With DFT (PBE), we obtain for ordered Sn$_{0.125}$Ge$_{0.875}$ in Cm (P = 0.5 GPa) a volume of 25.2 Å³ per atom.
With PBE+U, we obtain for Pb$_2$In$_3$Eu$_2$Dy in Cmcm a volume of 29.8 Å³ per atom.
Calculations on wurtzite GaP (+1.6% [11$\bar{2}$0] uniaxial strain) with DFT (PBEsol) yield a volume of 20.2 Å³ per atom. When unstrained GaP (F-43m) is measured, the volume is 20.24 Å³/atom (diffraction).
With PET-MAD-S 1.6 (machine-learned potential), we obtain for K2SnBr6 in P21/c a volume of 33.4 Å³ per atom.
Calculations on Nb$_3$ZrSi$_4$ in Pmm2 with DFT (PBEsol) yield a volume of 15.9 Å³ per atom.
Calculations on CuAl in P$\bar{6}$m2 (+2.4% (0001) biaxial strain) with SevenNet-l3i5 (machine-learned potential) yield a volume of 13.8 Å³ per atom. When unstrained CuAl (C2/m) is measured, the volume is 14.03 Å³/atom (diffraction).
With DFT (PBE), we obtain for ordered Hf$_{0.25}$Zr$_{0.75}$O$_2$ in Amm2 (-1.5% [001] uniaxial strain) a volume of 11.3 Å³ per atom.
With RPBE, we obtain for AlCuTi in I4mm a volume of 15.0 Å³ per atom.